Simulation summary

Within DFT (r2SCAN), Mo3C2 [C2/m] is found to have a room-temperature resistivity of 97 μΩ cm. Measurements on Mo3C2 (phase not stated) find a resistivity of 49 μΩ cm (298 K).
Within r2SCAN+rVV10, GaRbTe<sub>2</sub> [C2/m] is found to have a mean atomic volume of 37 Å3/atom.
Within r2SCAN+rVV10, SnSb2Te4 [R3m] is found to have a formation enthalpy of -0.2 eV/atom. As measured, SnSb2Te4 (R-3m) has a formation enthalpy of -0.2126 eV/atom (298 K, EMF measurements).
Within DFT (r2SCAN), the (01-11) surface plane of OsRuReB<sub>6</sub> [P-3m1] is found to have a specific surface energy of 2.9 J m-2.
Mo<sub>3</sub>Mg<sub>2</sub>O<sub>8</sub> [R3m] was studied in DFT (r2SCAN), where its shear modulus equals 51.8 GPa and its Young's modulus of elasticity equals 140 GPa.
CuTeCl<sub>5</sub> [P4/n] was studied in phonons at Γ and the response to a field (r2SCAN+U+rVV10), where its static dielectric constant ε<sub>s</sub> (AMSET input) equals 9.8 and its effective polar optical phonon energy ħω_po equals 25 meV.
Within DFT (r2SCAN), the (001) surface plane of Pt<sub>4</sub>ZnS<sub>5</sub> [I-4m2] (remark: may be polar) is found to have a specific surface energy of 2.0 J m-2.
The (110) surface plane of Mo<sub>4</sub>SiO<sub>8</sub> [F-43m] was studied in DFT (r2SCAN), where its specific surface energy equals 1.2 J m-2.
Within r2SCAN+U, MoTl<sub>3</sub>F<sub>6</sub> [P2<sub>1</sub>/c] is found to have a crystal density of 7.06 g/cm³ and a decomposition energy ΔE<sub>d</sub> (compound minus competing phases) of -5 meV per atom.
Within DFT (r2SCAN), TlYS2 [R-3m] is found to have a crystal density of 5.66 g/cm³, a decomposition energy ΔE<sub>d</sub> (compound minus competing phases) of -35 meV per atom and an E<sub>coh</sub> of 4.76 eV/atom.
Within r2SCAN+rVV10, Dy6MgSc2HfS14 [P2/m] is found to have a transport spin polarization (negative if minority spins dominate) of 0.00 %, an RMS Fermi velocity v<sub>F</sub>,rms of 3.53 10⁵ m/s, a lowest plasma frequency ω<sub>p</sub> along any direction of 0.88 eV, a ρλ product of 58.5 10⁻¹⁶ Ω m², a (ρλ)_min (best transport axis) of 31.0 10⁻¹⁶ Ω m² and a resistivity–mean free path product along the least favorable axis of 168.5 10⁻¹⁶ Ω m².
Within DFT (r2SCAN), TaK<sub>2</sub>SbO<sub>6</sub> [R3] is found to have a phononic thermal conductivity κ<sub>ph</sub> parallel to the crystallographic a axis at 300 K from the BTE at the r2SCAN level of 5.99 W/(m K), a component of the lattice thermal conductivity tensor along b at 300 K (DFT-r2SCAN, BTE) of 5.99 W/(m K), a κ<sub>ph</sub> ∥ c (300 K, BTE, r2SCAN) of 2.14 W/(m K), a κ-weighted median phonon MFP (r2SCAN, BTE, 300 K) of 40.0 nm, a r2SCAN-BTE orientationally averaged lattice thermal conductivity at 300 K in the isotopically pure limit of 4.71 W/(m K) and a τ<sub>4ph</sub>⁻¹/τ<sub>tot</sub>⁻¹ for heat-carrying modes (r2SCAN-BTE, T = 300 K) of 6.0 %.
BiMgBaH [P4/nmm] (wavelength: 980, thickness: 1000, diameter: 20, bias: 1, gap: HSE06, bands: hse06) was studied in a photodiode's simulation (drift-diffusion, with HSE06's gap and carriers and r2SCAN's spectrum), where its photodetector bandwidth equals 4.52 GHz, its quantum efficiency at a wavelength of 980 nm equals 68 %, its bandwidth × quantum efficiency equals 3.09 GHz and its saturation current density J<sub>sat</sub> equals 746.3 A/cm².
Within r2SCAN+rVV10, the (111) surface plane of ZnCd<sub>2</sub>Te<sub>3</sub> [P4<sub>2</sub>/mmc] is found to have a specific surface energy of 0.2 J m-2.
TiRb<sub>2</sub>O<sub>3</sub> [Cmce] was studied in r2SCAN+U, where its mean atomic volume equals 20 Å3/atom.
SnBe<sub>2</sub>P<sub>2</sub>Se [I-4m2] was studied in DFT (r2SCAN), where its mean atomic volume equals 19 Å3/atom.
Within HSE06+D3, Al<sub>2</sub>SeS<sub>2</sub> [R3m] is found to have a magnetization M of 0.0 μ_B/atom.
Be<sub>2</sub>GeO<sub>4</sub> [Pnma] was studied in DFT (r2SCAN), where its calculated band-gap energy equals 4.8 eV.
WSi2N4 [P63/mmc] was studied in DFT (r2SCAN), where its shear modulus equals 83 GPa and its Young's modulus of elasticity equals 199 GPa.
Ge2SeS [R-3m] was studied in hybrid DFT (HSE06), where its calculated band-gap energy equals 0.1 eV. When Ge2SeS (alloy, Pnma) is measured, the band gap is 1.28 eV (optical absorption).
Within DFT (r2SCAN), SnGa<sub>2</sub>MoTa<sub>8</sub> [C2/c] is found to have a shear modulus of 64 GPa and a Young's modulus of elasticity of 173 GPa.
monoclinic VLiO<sub>3</sub> [C2/c] was studied in r2SCAN+rVV10, where its crystal density equals 3.10 g/cm³, its decomposition energy ΔE<sub>d</sub> (compound minus competing phases) equals 14 meV per atom and its E<sub>coh</sub> equals 5.57 eV/atom. In experiments on VLiO3 (C2/c), the density is 3.0005 g/cm³ (monoclinic).
Be<sub>4</sub>Hf<sub>3</sub>C<sub>5</sub> [R-3m] was studied in DFT (PBEsol), where its crystal density equals 9.14 g/cm³, its decomposition energy ΔE<sub>d</sub> (compound minus competing phases) equals 37 meV per atom and its N(E<sub>F</sub>) equals 0.09 per eV per atom.
Y<sub>3</sub>N<sub>2</sub> [R-3m] was studied in r2SCAN+rVV10, where its intermediate-to-maximum principal plasma frequency ratio equals 1, its solar absorptance α<sub>s</sub> (flat surface) equals 61 %, its visible light transmission (VLT) at 10 nm film thickness equals 61 %, its −Re(ε)/Im(ε) at a wavelength of 1064 nm equals 0.32, its spectral reflectance at 1064 nm equals 60 % and its 1064 nm reflectivity contrast between light polarizations equals 5 points.
AlTaOs<sub>2</sub> [Fm-3m] was studied in hybrid DFT (HSE06), where its magnetization M equals 0.0 μ_B/atom.
Ti<sub>2</sub>O<sub>2</sub>N [C2/c] was studied in DFT (r2SCAN), where its formation enthalpy equals -2.7 eV/atom.
Be<sub>2</sub>Ni<sub>3</sub>Si<sub>4</sub> [Imm2] was studied in DFT (r2SCAN), where its incompressibility equals 162 GPa.
Within r2SCAN+rVV10, SnGeTeSe [R3m] (temperature: 300) is found to have a highest principal lattice thermal conductivity (LTC) at 300 K from an r2SCAN phonon BTE calculation of 2.38 W/(m K), a r2SCAN-BTE orientationally averaged lattice thermal conductivity at 300 K in the isotopically pure limit of 2.04 W/(m K), a τ<sub>4ph</sub>⁻¹/τ<sub>tot</sub>⁻¹ for heat-carrying modes (r2SCAN-BTE, T = 300 K) of 13.4 %, a κ-weighted median phonon MFP (r2SCAN, BTE, 300 K) of 9.3 nm, a phononic thermal conductivity κ<sub>ph</sub> parallel to the crystallographic a axis at 300 K from the BTE at the r2SCAN level of 2.38 W/(m K) and a component of the lattice thermal conductivity tensor along b at 300 K (DFT-r2SCAN, BTE) of 2.38 W/(m K).
La<sub>2</sub>SO<sub>10</sub>Se<sub>2</sub> [C2/c] (temperature: 300) was studied in hybrid DFT (HSE06), where its largest eigenvalue of the κ<sub>l</sub> tensor at 300 K (HSE06 + BTE) equals 1.35 W/(m K), its orientation-averaged phonon thermal conductivity at 300 K excluding phonon-isotope scattering (BTE with the HSE06 hybrid functional) equals 1.15 W/(m K), its relative contribution of four-phonon processes to the scattering of heat-carrying modes at 300 K, from the Boltzmann transport equation with HSE06 equals 8.7 %, its κ-weighted median phonon MFP (HSE06, BTE, 300 K) equals 8.2 nm, its lattice contribution to the a-axis thermal conductivity at 300 K (HSE06 + BTE) equals 1.04 W/(m K) and its bb component of the lattice thermal conductivity tensor at 300 K (BTE with HSE06 force constants) equals 1.35 W/(m K).
Within hybrid DFT (HSE06), BeZnO<sub>2</sub> [I-42d] is found to have a calculated band-gap energy of 4.6 eV.
Within DFT (r2SCAN), Al7O3(PO4)5 [C2] is found to have a shear modulus of 35 GPa and a Young's modulus of elasticity of 82 GPa.
Cu<sub>2</sub>Cs<sub>6</sub>Si<sub>2</sub>PoTe<sub>7</sub> [P2<sub>1</sub>] was studied in hybrid DFT (HSE06), where its mean atomic volume equals 42 Å3/atom.